Calculated properties

Calculations on intermetallic Cd7Sn (#123) with PW91 yield a calculated bandgap of 0.00 eV.
Calculations on intermetallic Fe2Ga3Al3 (#10) (ε_biax = +1.5% in the (001) plane) with PBE yield an a-axis lattice constant of 6.370 Å, a cell parameter along the b axis of 6.578 Å, a unit cell dimension c of 6.221 Å, a ρ of 5.119 g/cm^3, a mean nearest-neighbour distance of 2.389 Å and a shortest Fe–neighbor distance in the first coordination shell of 2.357 Å.
With PBE, we obtain for intermetallic CuZr (#166) a density of states within about 0.2 eV of the Fermi energy of 1.071 states/eV per atom and a mean magnitude of the group velocity on the Fermi surface of 3.958 10⁵ m/s.
Calculations on S3 Se1 Zn4 (#156) ((11-20) biaxial strain, ε∥ = +1.5%, ε⊥ = 0) with HSE06@PBE yield a calculated lowest direct band-gap energy E_dir of 2.525 eV.
With PBE, we obtain for HfNbC2 (P4/mmm) (+4.5% biaxial strain in the (001) plane) a density of states within about 0.2 eV of the Fermi energy of 0.302 states/eV per atom, a mean magnitude of the group velocity on the Fermi surface of 7.034 10⁵ m/s, an E(ε) − E(0) of 83.29 meV/atom and a ⟨σ∥⟩ (tension positive) of 22.41 GPa.
In experiments on KTaO3 (Pm-3m), the band gap is 3.5 eV (powder, diffuse reflectance). With HSEsol, we obtain for KTaO3 (Pm-3m) a calculated bandgap of 3.43 eV.
Calculations on Al1 B3 N4 (#44) (under 3 GPa pressure) with r2SCAN+D3(BJ) yield a first-shell N bond distance (max.) of 1.559 Å and a dilatation ΔV/V of -6.902 %.
Measurements on NbAl3 (phase not stated) at ambient pressure find a band gap of 0 eV (metallic, no gap). Calculations on D022 NbAl3 (under 1.5 GPa pressure) with PBEsol yield a calculated bandgap of 0.00 eV.
Calculations on intermetallic LiPtCd2 (#225) with WC yield a density of states within about 0.2 eV of the Fermi energy of 0.316 states/eV per atom and a mean magnitude of the group velocity on the Fermi surface of 10.55 10⁵ m/s.
Calculations on Co11Pd3 (P3m1) (-2.4% biaxial strain in the (0001) plane) with EAM (force field) yield a cell volume per atom of 11.7 Å^3/atom.
Calculations on S3 Se1 Ti1 W1 (#156) with LDA (remark: doubtful: it includes the strain energy of another functional's geometry) yield a formation enthalpy of -1.05 eV per atom.
Calculations on PbSi3 (lead silicide) (#42) with r2SCAN (remark: doubtful: it includes the strain energy of another functional's geometry) yield a formation enthalpy of 0.34 eV per atom.
Measurements on CoPt (P4/mmm) find a volume of 13.34 Å³/atom (diffraction). Calculations on CoPt (Pm-3m) with LAK yield a cell volume per atom of 14.5 Å^3/atom.
With PBE, we obtain for BaPd2P2 (P4/mmm) (at 0.5 GPa) a dilatation ΔV/V of -0.801 %.
With PBEsol, we obtain for Ba1 Br2 Ca1 F2 (#160) (cell parameters taken from BaCaF2I2) a calculated lowest direct band-gap energy E_dir of 4.137 eV.
As measured, InP (F-43m) has a density of 4.81 g/cm³. As measured, InP (P63mc) has a = 4.142, c = 6.801 Å (nanostructure, X-ray diffraction). With PBEsol, we obtain for WZ InP an a-axis lattice constant of 4.149 Å, a unit cell dimension c of 6.810 Å, a ρ of 4.768 g/cm^3 and a mean nearest-neighbour distance of 2.543 Å.
When InGaP2 (alloy, F-43m) is measured, the highest zone-centre phonon is 372 cm⁻¹ (infrared transmission). With CHGNet 0.3.0 (machine-learned potential), we obtain for CuPt-ordered InGaP2 (remark: without LO-TO splitting) a highest phonon wavenumber at q = 0 (without LO–TO splitting) of 261 cm-1.
Calculations on KScBr4 (Cmmm) with LDA (remark: doubtful) yield a me* of 1.42 m_e.
Calculations on Sr2NiWO6 (Fm-3m) (on the lattice of Ba2NiWO6) with r2SCAN yield a magnetic moment per atom of 0.20 μB/atom.
Calculations on Ti3NbSi8 (titanium niobium silicide) (#8) with PBEsol yield a mean bond length between the Nb site and its 10 nearest neighbours of 2.676 Å.
With PET-OMat-S (machine-learned potential), we obtain for In2O (indium oxide) (#224) (remark: without LO-TO splitting) a highest phonon wavenumber at q = 0 (without LO–TO splitting) of 250 cm-1.
Calculations on Mn1 Ni1 O4 Si1 (#62) with r2SCAN yield a largest local spin magnetic moment μ_spin of 4.540 μB.
Experiment gives NbO2 (P42/mnm) a formation enthalpy of -797 kJ/mol, or -2.75 eV/atom (rutile type). Calculations on rutile NbO2 with PBE yield a formation enthalpy of -2.54 eV per atom.
With bond-order (force field), we obtain for wurtzite GaAs (#186) a softest optical mode frequency at q = 0 (negative if unstable) of 93.55 cm-1.
With LDA, we obtain for MgCu2Te2 (magnesium copper telluride) (#115) a softest optical mode frequency at q = 0 (negative if unstable) of -25.19 cm-1.
With r2SCAN, we obtain for Ba2ZrRuO6 (barium zirconium ruthenium oxide) (#123) (cell parameters taken from Sr2ZrRuO6) a calculated bandgap of 0.00 eV.
With r2SCAN+rVV10, we obtain for 1T-HfSe2 (under 4 GPa pressure) a cell volume per atom of 23.0 Å^3/atom.
With PBEsol, we obtain for Zn5S3Te2 (C2) (+2% uniaxial strain along [010]) a mh* (harmonic average over directions) of 0.296 m_e, an E(ε) − E(0) of 1.452 meV/atom and a uniaxial tensile stress (negative in compression) of 1.066 GPa.
In experiments on Cr2Al (I4/mmm), the formation enthalpy is -0.113 eV/atom (C11). Calculations on MoSi2-type Cr2Al with PBEsol yield a formation enthalpy of -0.12 eV per atom.
With PBE, we obtain for In4Al4P4Sb3As (R3m) (+1% biaxial strain in the (0001) plane) a cell volume per atom of 27.7 Å^3/atom.
With r2SCAN, we obtain for TaV2MoO6 (tantalum vanadium molybdenum oxide) (#146) (remark: doubtful) a magnetic moment per atom of 0.30 μB/atom.
Calculations on intermetallic Al2MnCu (#123) with PBEsol yield a calculated bandgap of 0.00 eV.